First-principles data

Cr4Al [R-3m], double counting: fixed, bands: pbesol, kelvin: 600 | PBEsol+DMFT at 600 K with a fixed double counting, paramagnetic | PM-state E_gap (DMFT) 0.0 eV | m*/m_DFT from DMFT 1.47 | DMFT Sommerfeld coefficient C_el/T per formula unit 15.3 mJ/(mol K²) | largest dynamically screened local magnetic moment along a single axis in the paramagnetic phase (DMFT) 0.46 μ_B | largest DMFT instantaneous local moment m_inst along the spin quantisation axis 2.15 μ_B
B20 CoGe [P213], double counting: fixed, bands: r2scan, kelvin: 600 | r2SCAN+DMFT at 600 K with a fixed double counting, paramagnetic | PM-state E_gap (DMFT) 0.0 eV | m*/m_DFT from DMFT 1.39 | DMFT Sommerfeld coefficient C_el/T per formula unit 1.7 mJ/(mol K²) | largest dynamically screened local magnetic moment along a single axis in the paramagnetic phase (DMFT) 0.12 μ_B | largest DMFT instantaneous local moment m_inst along the spin quantisation axis 1.36 μ_B [experiment: CoGe (P213): band gap 0 eV (metallic, no gap)]
Co2Rh4Be3Al2 [#107] | PBEsol+DMFT at 600 K with a fixed double counting, paramagnetic | PM-state E_gap (DMFT) 0.0 eV | m*/m_DFT from DMFT 2.03 | DMFT Sommerfeld coefficient C_el/T per formula unit 64.5 mJ/(mol K²) | largest DMFT instantaneous local moment m_inst along the spin quantisation axis 1.55 μ_B | largest dynamically screened local magnetic moment along a single axis in the paramagnetic phase (DMFT) 0.75 μ_B
V2Pd7Te2 [#38], double counting: fixed, bands: pbesol, kelvin: 600 | PBEsol+DMFT at 600 K with a fixed double counting, paramagnetic | PM-state E_gap (DMFT) 0.0 eV | m*/m_DFT from DMFT 1.96 | DMFT Sommerfeld coefficient C_el/T per formula unit 52.5 mJ/(mol K²) | largest dynamically screened local magnetic moment along a single axis in the paramagnetic phase (DMFT) 1.48 μ_B | largest DMFT instantaneous local moment m_inst along the spin quantisation axis 2.37 μ_B
Sc2ZrFe4Ru2Sb3 [I4/mmm], double counting: fixed, bands: r2scan, kelvin: 600 | r2SCAN+DMFT at 600 K with a fixed double counting, paramagnetic | PM-state E_gap (DMFT) 0.0 eV | largest dynamically screened local magnetic moment along a single axis in the paramagnetic phase (DMFT) 0.52 μ_B | largest DMFT instantaneous local moment m_inst along the spin quantisation axis 1.67 μ_B
ZrTi3Mn6Co2 [#156], double counting: fixed, bands: pbesol, kelvin: 600 | PBEsol+DMFT at 600 K with a fixed double counting, paramagnetic | PM-state E_gap (DMFT) 0.0 eV | m*/m_DFT from DMFT 2.78 | DMFT Sommerfeld coefficient C_el/T per formula unit 141.6 mJ/(mol K²) | largest dynamically screened local magnetic moment along a single axis in the paramagnetic phase (DMFT) 1.78 μ_B | largest DMFT instantaneous local moment m_inst along the spin quantisation axis 2.67 μ_B
MnTiN [P4/nmm], double counting: fixed, bands: r2scan, kelvin: 600 | r2SCAN+DMFT at 600 K with a fixed double counting, paramagnetic | PM-state E_gap (DMFT) 0.0 eV | largest dynamically screened local magnetic moment along a single axis in the paramagnetic phase (DMFT) 0.87 μ_B | largest DMFT instantaneous local moment m_inst along the spin quantisation axis 2.28 μ_B
NiS2 [Pnnm], double counting: fixed, bands: r2scan, kelvin: 600 | r2SCAN+DMFT at 600 K with a fixed double counting, paramagnetic | PM-state E_gap (DMFT) 0.0 eV | largest dynamically screened local magnetic moment along a single axis in the paramagnetic phase (DMFT) 0.47 μ_B | largest DMFT instantaneous local moment m_inst along the spin quantisation axis 1.12 μ_B [experiment: NiS2 (vaesite, Pa-3): band gap 0.3 eV (300 K, approximate value)]
Lu2Fe4GeSiC2 [#38], double counting: fixed, bands: pbesol, kelvin: 600 | PBEsol+DMFT at 600 K with a fixed double counting, paramagnetic | PM-state E_gap (DMFT) 0.0 eV | m*/m_DFT from DMFT 1.93 | DMFT Sommerfeld coefficient C_el/T per formula unit 61.6 mJ/(mol K²) | largest dynamically screened local magnetic moment along a single axis in the paramagnetic phase (DMFT) 0.68 μ_B | largest DMFT instantaneous local moment m_inst along the spin quantisation axis 1.84 μ_B
VMn [Pm-3m], double counting: fixed, bands: r2scan, kelvin: 600 | r2SCAN+DMFT at 600 K with a fixed double counting, paramagnetic | PM-state E_gap (DMFT) 0.0 eV | m*/m_DFT from DMFT 1.21 | local magnetic moment at long times in dynamical mean-field theory 0.09 μ_B | instantaneous local moment from dynamical mean-field theory 1.84 μ_B
TiCrAs [#189], double counting: fixed, kelvin: 600 | PBEsol+DMFT at 600 K with a fixed double counting, paramagnetic | PM-state E_gap (DMFT) 0.0 eV | m*/m_DFT from DMFT 2.50 | DMFT Sommerfeld coefficient C_el/T per formula unit 16.4 mJ/(mol K²) | local magnetic moment at long times in dynamical mean-field theory 1.50 μ_B | instantaneous local moment from dynamical mean-field theory 2.51 μ_B
La4Nb6O19 [#197], double counting: following, bands: pbesol, kelvin: 600 | PBEsol+DMFT at 600 K, paramagnetic | PM-state E_gap (DMFT) 0.0 eV | m*/m_DFT from DMFT 1.32 | DMFT Sommerfeld coefficient C_el/T per formula unit 33.5 mJ/(mol K²) | largest dynamically screened local magnetic moment along a single axis in the paramagnetic phase (DMFT) 0.22 μ_B | largest DMFT instantaneous local moment m_inst along the spin quantisation axis 1.42 μ_B
Y12Fe2Ru3Pb [#71], double counting: fixed, bands: r2scan, kelvin: 600 | r2SCAN+DMFT at 600 K with a fixed double counting, paramagnetic | PM-state E_gap (DMFT) 0.0 eV | largest dynamically screened local magnetic moment along a single axis in the paramagnetic phase (DMFT) 0.86 μ_B | largest DMFT instantaneous local moment m_inst along the spin quantisation axis 1.92 μ_B
Ti7Mn8Ga [#160] | r2SCAN+DMFT at 600 K with a fixed double counting, paramagnetic | PM-state E_gap (DMFT) 0.0 eV | m*/m_DFT from DMFT 1.46 | DMFT Sommerfeld coefficient C_el/T per formula unit 73.5 mJ/(mol K²) | largest DMFT instantaneous local moment m_inst along the spin quantisation axis 2.40 μ_B | largest dynamically screened local magnetic moment along a single axis in the paramagnetic phase (DMFT) 0.84 μ_B
Y6Fe3Ni [#166], double counting: fixed, bands: r2scan, kelvin: 600 | r2SCAN+DMFT at 600 K with a fixed double counting, paramagnetic | PM-state E_gap (DMFT) 0.0 eV | m*/m_DFT from DMFT 1.42 | DMFT Sommerfeld coefficient C_el/T per formula unit 63.1 mJ/(mol K²) | largest dynamically screened local magnetic moment along a single axis in the paramagnetic phase (DMFT) 0.73 μ_B | largest DMFT instantaneous local moment m_inst along the spin quantisation axis 1.89 μ_B
Fe6SnSb [P-6m2], double counting: fixed, bands: r2scan, kelvin: 600 | r2SCAN+DMFT at 600 K with a fixed double counting, paramagnetic | PM-state E_gap (DMFT) 0.0 eV | largest dynamically screened local magnetic moment along a single axis in the paramagnetic phase (DMFT) 1.81 μ_B | largest DMFT instantaneous local moment m_inst along the spin quantisation axis 2.35 μ_B